Computed values

Compound	Space group	measured	Functional	V0 (RPA) [Å³ per atom]
Na4OBr2	I4/mmm	volume 21.77 Å³/atom (diffraction)	the RPA on the volume (on PBEsol's orbitals)	21.19